DFT results

LDA predicts that a nanosheet of SbP [Aem2, orthorhombic] (thickness of 4 layers) (remark: doubtful) has a vacuum work function of 4.2 eV.
PBEsol predicts that Mg2CdZn3O6 [Cm, monoclinic] has a B_0 of 127 GPa.
PBE gives a neutral Ta-on-Nb antisite in TaNb2Ru9 [P4/mmm] (24-atom cell, from the pure elements) an energy of formation of -0.2 eV.
PBE+D3(BJ) gives Sb substituting for S (next to 3 Nb) in NbSnS2Se2 [P3m1] (1 in 8) a lattice constant a of 3.589 Å, a cell length c of 11.77 Å, a mean dopant-site bond length (CN = 3) of 2.848 Å and a ΔV_atom/V_atom of 0.888 %.
LDA predicts that the (100) surface of D022 TiAl3 [I4/mmm] (9.5 Å film) (remark: doubtful: it includes the strain energy of another functional's geometry) has an E_surf of 2.2 J/m².
PBE predicts that a (11-20)-oriented GeSnPCl surface [R3m, rhombohedral] (5.9 Å thick film) has a computed VBM–CBM gap of 0.4 eV.
PBEsol predicts that a (100)-oriented InGaS2 surface [Pmn21, orthorhombic] (9.4 Å thick film) has a mean nearest-neighbor separation of 2.331 Å, a separation of the film's two opposite outermost atomic planes of 8.126 Å and a minimum interatomic distance of 2.173 Å.
PBE predicts that a (001)-oriented TiN surface (4.2 Å thick film) has an electronic density of states near the Fermi level (within about 0.2 eV) of 0.556 states/eV per atom.
PET-OMAD-S (machine-learned potential) predicts that Mg2Be4PN3 [Cm, monoclinic] has an average volume per atom of 10 A^3/atom.
PBE+D3(BJ) gives neutral V_S (site 2 of 3) in a sheet of As4S3Se3 (30 atoms/cell) (remark: doubtful) an IP of 4.9 eV.
PBEsol predicts that a neutral O vacancy (3-fold site) in TiO2 [Pnma] (24-atom cell) has a computed widest band gap in the vicinity of the Fermi level of 2.601 eV and a computed energy gap between occupied and unoccupied states of 0.158 eV. Measurements on undoped TiO2 (phase not stated) find a band gap of 3.2 eV (bulk).
PBE gives a (001) film of NiSi (about 11 Å thick, with Al for the outermost Si) an electronic density of states near the Fermi level (within about 0.2 eV) of 0.360 states/eV per atom.
PET-OMat-S (machine-learned potential) predicts that the (110) surface of Pb4SSe3 [P4/mmm] (15.1 Å film) has an E_surf of 0.2 J/m².
PBE0@PBE gives a nanosheet of orthorhombic GeSe (1L) an IP of 5.1 eV. As measured, GeSe (orthorhombic (GeS-type, Pnma)) has an ionisation energy of 5.47 eV (photoemission).
PBE predicts that the (100) surface of TiTaSi2 [Immm] (7.1 Å film) has an E_surf of 2.0 J/m².
PBE+D2 predicts that a neutral Zn vacancy (site 2 of 2) in 4H-ZnS [P63mc] (under +1.6% of biaxial strain in the (0001) plane, 32-atom cell) (remark: doubtful: the moment doesn't fit the electron count, so bands are partly filled on this k-mesh) has a computed widest band gap in the vicinity of the Fermi level of 2.109 eV and a computed energy gap between occupied and unoccupied states of 0.000 eV. As measured, undoped ZnS (4H, P63mc) has a band gap of 3.85 eV.